Calculations on LiNaSO (P3m1, no. 156) (under 20 GPa) with PBE0 yield a calculated smallest direct gap of 0.761 eV.

With DFT-HSE06, we obtain for YScInN3 (P3m1) (-1.5% biaxial strain in the (0001) plane) a calculated smallest direct gap of 3.071 eV.

With HSE06@PBE, we obtain for Sn3S2Se4 (Cm, no. 8) a calculated smallest direct gap of 1.491 eV.

Calculations on zinc-blende GaAs (F-43m) (+3% shear strain between [110] and [001]) with GW (G₀W₀@PBE) yield a calculated smallest direct gap of 0.847 eV. Experimentally, unstrained GaAs (F-43m) has a band gap of 1.5 eV (300 K).

With DFT-HSE06, we obtain for 1T-SnSSe (uniaxially strained by +3.6% along [11-20]) a calculated smallest direct gap of 1.656 eV.

With DFT-HSE06, we obtain for In2GaYN4 (Pm) a calculated smallest direct gap of 1.740 eV.

Calculations on rock-salt LiH (-2% isotropic strain within the (001) plane) with mBJ yield a calculated smallest direct gap of 4.696 eV.

Calculations on ordered In0.25Al0.75P0.25As0.75 (Cm, no. 8) with GW (G₀W₀@PBE) yield a calculated smallest direct gap of 2.056 eV.

With DFT-PBE, we obtain for SnTiBa2O6 (Fm-3m, no. 225) a calculated smallest direct gap of 2.697 eV.

With PBE0, we obtain for zinc-blende ScN (F-43m, no. 216) a calculated smallest direct gap of 4.378 eV. As measured, ScN (rock-salt, Fm-3m) has a smallest direct gap of 2.1 eV.

Calculations on Al2S3 (Cc) (on the lattice of Ga2S3) with HSE06@PBE yield a calculated smallest direct gap of 3.848 eV. Experiment gives unstrained Al2S3 (P61) a band gap of 4.1 eV.

With HSE06@PBE, we obtain for AlGa5N6 (P3m1, no. 156) a calculated smallest direct gap of 3.458 eV.

Calculations on gamma-GaSe with HSEsol (remark: doubtful: the step to a band edge, which was taken from another method's bands, may not hold here) yield a calculated smallest direct gap of 1.446 eV. Measurements on it find a band gap of 2.1 eV (Photoluminescence).

Calculations on SiGeN2O (Cc) (+2% uniaxial strain along [100]) with HSE06@PBE yield a calculated smallest direct gap of 4.994 eV.

Calculations on an ultrathin sheet of GaTe (lattice fixed to that of GaSe) with DFT-HSE06 yield a calculated smallest direct gap of 2.999 eV.

Calculations on ordered Ga0.4In0.2Al0.4N (R3m, no. 160) (-1% isotropic strain within the (0001) plane) with DFT-PBE yield a calculated smallest direct gap of 2.073 eV.

With HSE06@PBE, we obtain for Cd3STe2 (P3m1, no. 156) a calculated smallest direct gap of 0.868 eV.

Calculations on Al2GaAs3 (P3m1, no. 156) (+2.4% isotropic strain within the (0001) plane) with WC yield a calculated smallest direct gap of 0.547 eV.

With GLLB-SC, we obtain for ordered Ga0.5Al0.5N (R3m, no. 160) (shear strain of +4.5% between the [11-20] and [1-100] directions) a calculated smallest direct gap of 4.128 eV.

Calculations on ordered Sn0.5Ge0.5O2 (C2/m, no. 12) with HSE06@PBE yield a calculated smallest direct gap of 4.018 eV.

Calculations on GaSrGeH (P3m1, no. 156) with HSE06@PBE yield a calculated smallest direct gap of 1.008 eV.

With PBEsol0, we obtain for InGa5N6 (R3, no. 146) a calculated smallest direct gap of 3.235 eV.

With HSEsol, we obtain for NbPb2ScO6 (Amm2, no. 38) a calculated smallest direct gap of 3.812 eV. Measurements on NbPb2ScO6 (alloy, Pm-3m) find a band gap of 3.2 eV (optical absorption edge).

Calculations on AgNa3H4O4 (Cm, no. 8) (uniaxially strained by -2.25% along [010]) with DFT-PBEsol yield a calculated smallest direct gap of 1.175 eV.

Calculations on ordered Hf0.5Ti0.5Sn0.5Si0.5O4 (I-4m2, no. 119) (under 12 GPa) with DFT-r2SCAN yield a calculated smallest direct gap of 3.494 eV.

Calculations on BaTiO3 (Amm2) with GW (G₀W₀@PBE) yield a calculated smallest direct gap of 4.087 eV. Experiment gives BaTiO3 (tetragonal, P4mm) a smallest direct gap of 3.13 eV (single crystal, 298 K, from k^2 extrapolation, optical absorption edge).

With HSE06@PBE, we obtain for PbSi5Ge6 (C2, no. 5) a calculated smallest direct gap of 1.013 eV.

With PBEsol0, we obtain for Al4As3Sb (Pmm2) (-2.4% biaxial strain in the (100) plane, other dimensions held) a calculated smallest direct gap of 2.282 eV.

Calculations on AlGa5As6 (P3m1, no. 156) (+1.2% isotropic strain within the (0001) plane) with DFT-PBEsol yield a calculated smallest direct gap of 0.344 eV.

With LAK, we obtain for Al2LuYO6 (P-3m1, no. 164) (+2% biaxial (0001) strain at constant perpendicular cell length) a calculated smallest direct gap of 4.612 eV.

With DFT-PBE, we obtain for 2H-NbLiS2 (P6_3/mmc, no. 194) (under 2 GPa) a calculated smallest direct gap of 1.581 eV.

With DFT-PBEsol, we obtain for HfSn2GeSi2N8 (Cm, no. 8) (uniaxially strained by +1.6% along [001]) a calculated smallest direct gap of 1.042 eV.